{"formula": "indium tin telluride In₂SnTe", "sg": "#122", "xc": "r²SCAN with independent particles and HSE06's gap", "polarization anisotropy of the absorption onset [eV]": 0.02, "electronic contribution to the relative permittivity at the independent-particle level": 13.67, "photovoltaic efficiency limit for an absorber thickness of 500 nm [%]": 15.1, "α(589 nm) [per μm]": 40.42}
{"formula": "tin selenide Sn₆Se₅", "sg": "#12", "xc": "G0W0@HSE06 with spin-orbit coupling", "signed inversion gap at the G0W0 level (negative when bands are inverted) [eV]": 0.48, "G0W0 class margin [eV]": 0.48}
{"formula": "Ca₆N₃I₂Br", "sg": "#164", "case": "temperature: 300, grain: 20, mass of: Ca, mass: 87.6", "xc": "Boltzmann equation in r²SCAN, with Ca's mass set to 87.6", "κl,avg (T = 300 K, grain size 20 nm, BTE/r2SCAN, mass of one species altered) [W m⁻¹ K⁻¹]": 2.14}
{"formula": "CdCu₂PbTe₃S", "sg": "#8", "xc": "r²SCAN+rVV10", "formation energy [eV per atom]": -0.24}
{"formula": "intermetallic ScZrOs₂", "sg": "#225", "xc": "the Boltzmann equation for a metal (r²SCAN, scaled by Ziman's formula, with PBEsol's spin-orbit correction)", "r2SCAN Ziman electron-phonon resistivity at 77 K, SOC-corrected where applicable [micro-ohm cm]": 1.20}
{"formula": "minium (Pb₃O₄)", "lab value": "size of the birefringence = 0.01 (tetragonal, at 589 nm), refractive index = 2.42 (at 589 nm)", "xc": "r²SCANh, of the electrons alone, at long wavelengths", "birefringence": 0.037, "index of refraction (n)": 2.223}
{"formula": "KSi₂N₃", "sg": "#36", "xc": "r²SCAN", "clamped-ion dielectric permittivity ε(∞)": 4.18, "lowest optic-mode frequency ω_opt,min [1/cm]": 196, "ω_max(Γ) with LO–TO splitting [1/cm]": 1284, "dielectric factor 1/ε∞ − 1/ε0 in the Fröhlich coupling": 0.1197}
{"formula": "monoclinic Ag₂CO₃", "xc": "HSE", "magnetization M [μB per atom]": 0.00}
{"formula": "As16S17", "sg": "P1", "xc": "r²SCAN+rVV10", "formation energy [eV per atom]": -0.14}
{"formula": "orthorhombic Zr₃N₄", "lab value": "band gap = 1.8 eV (optical absorption)", "xc": "HSE", "theoretical E_gap [eV]": 1.98}
{"formula": "magnesium mercury selenide MgHgSe₂", "sg": "#122", "case": "carriers: holes, per-atom: 0.1", "xc": "r²SCAN", "r2SCAN Tc for p-type doping of 0.1 holes per atom [K]": 0.4, "r2SCAN-based critical temperature for superconductivity in anisotropic theory under p-type doping of 0.1 holes per atom [K]": 0.4, "r2SCAN electron-phonon coupling constant λ at a doping of 0.1 holes per atom": 0.45, "r2SCAN logarithmically averaged phonon energy ħω_log at a doping of 0.1 holes per atom [meV]": 5.6}
{"formula": "yttrium telluride YTe₃", "sg": "#63", "xc": "rev-vdW-DF2", "density [g/cm3]": 6.54, "energy relative to competing phases [meV/atom]": -21, "total density of states (TDOS) at EF [per eV per atom]": 0.239}
{"formula": "Cd₄Te₂SeS", "sg": "#121", "xc": "strained cells' stresses (r²SCAN+rVV10)", "AMSET input longitudinal modulus [GPa]": 68}
{"formula": "La4P3S", "sg": "Cmmm", "xc": "r²SCAN+rVV10, from the Fermi surface", "average unscreened plasma frequency [eV]": 3.43}
{"formula": "silver zinc indium sulfide AgZn₂InS₄", "sg": "#82", "case": "temperature: 300", "xc": "Boltzmann equation in r²SCAN", "directionally averaged lattice thermal conductivity κL at 300 K from the r2SCAN phonon BTE [W m⁻¹ K⁻¹]": 3.91, "smallest principal value of the lattice thermal conductivity tensor at 300 K calculated with the r²SCAN functional [W m⁻¹ K⁻¹]": 3.29, "ratio of largest to smallest principal lattice thermal conductivity at 300 K from the phonon Boltzmann equation at the r²SCAN level": 1.28, "mean phonon Γ/ω at 300 K (r2SCAN BTE) [%]": 1.52, "relative coherence contribution to the lattice thermal conductivity at 300 K (BTE, r2SCAN) [%]": 2.34}
{"formula": "In₃PTe₃", "sg": "#160", "xc": "r²SCAN+rVV10", "volume per atom [Å3/atom]": 32.8}
{"formula": "Sc4N3", "sg": "R-3m", "xc": "anisotropic Eliashberg theory in r²SCAN", "r2SCAN superconducting critical temperature from the anisotropic Eliashberg equations with any spin–orbit coupling (SOC) correction applied [K]": 0.0}
{"formula": "PdTeBr₂", "sg": "#2", "xc": "HSE06+D3", "volume per atom [Å3/atom]": 26.2}
{"formula": "LaAgIn5", "sg": "P4/mmm", "xc": "anisotropic Eliashberg theory in PBEsol", "Tc obtained by solving the anisotropic Eliashberg equations [K]": 0.7}
{"formula": "magnesium molybdenum oxide MgMo₂O₄", "sg": "#227", "case": "bands: r2scan", "xc": "constrained RPA (on r²SCAN's bands without spin)", "cRPA Hubbard U for the frontier d bands [eV]": 3.7, "Hund's exchange JH of the frontier d bands from constrained RPA [eV]": 0.36, "frontier d-band interaction-to-bandwidth ratio U/W (cRPA)": 1.16, "ratio of the intersite electron-transfer energy cost to the hopping-induced orbital broadening": 1.40}
{"formula": "AsF₅", "sg": "#194", "xc": "HSE", "theoretical E_gap [eV]": 7.63}
{"formula": "wurtzite-derived Mg₂PN₃", "xc": "r²SCAN", "highest principal lattice thermal conductivity (LTC) at 300 K from an r2SCAN phonon BTE calculation [W m⁻¹ K⁻¹]": 32.26}
{"formula": "lithium bismuth oxide LiBiO₃", "sg": "#56", "case": "(032) facet", "xc": "r²SCAN", "surface energy per unit area [J m⁻²]": 1.13}
{"formula": "TlSrCl3", "sg": "Pnma", "xc": "r²SCAN+rVV10", "magnetization M [μB per atom]": 0.00}
{"formula": "Cu2Sb", "sg": "P4/nmm", "xc": "the Boltzmann equation for a metal (r²SCAN, scaled by Ziman's formula, with PBEsol's spin-orbit correction)", "r2SCAN Ziman electron-phonon resistivity at 77 K, SOC-corrected where applicable [micro-ohm cm]": 1.92}
{"formula": "La3In5O12", "sg": "Ia-3d", "xc": "r²SCAN0", "formation energy [eV per atom]": -2.55}
{"formula": "Cu3Au-type InZr₃", "xc": "r²SCAN", "hyperbolic bandwidth [eV]": 0.00, "CIE 1976 a,b chroma": 3, "lightness L*": 80, "a* value": -2, "CIELAB yellow-blue coordinate b*": 2, "plasma energy (minimum over polarisation directions) [eV]": 3.78}
{"formula": "scandium iridium carbide Sc₃IrC₄", "sg": "#12", "xc": "r²SCAN, with independent particles", "film extinction coefficient at 248 nm": 1.83, "film refractive index at 248 nm": 2.28}
{"formula": "YCoSn", "sg": "Pnma", "xc": "r²SCAN, from the optical spectrum", "conduction-electron plasma energy [eV]": 1.62}
{"formula": "sodium scandium hafnium oxide NaScHfO₄", "sg": "#26", "xc": "r²SCAN", "formation energy [eV per atom]": -3.40}
{"formula": "AuSbF₆", "sg": "#2", "xc": "PBE0", "volume per atom [Å3/atom]": 20.8}
{"formula": "double perovskite TaLa₂NaO₆", "xc": "r²SCAN", "direction-averaged CLTE at 300 K (full QHA with r2SCAN) [×10⁻⁶ K⁻¹]": 11.6, "absolute ratio of negative- to positive-Grüneisen mode contributions to thermal expansion at 300 K, calculated with r²SCAN [%]": 0.00, "minimum principal CTE α_min at 300 K (r2SCAN) [×10⁻⁶ K⁻¹]": 5.5, "maximum coefficient of linear thermal expansion in any direction at 300 K (r2SCAN) [×10⁻⁶ K⁻¹]": 17.1}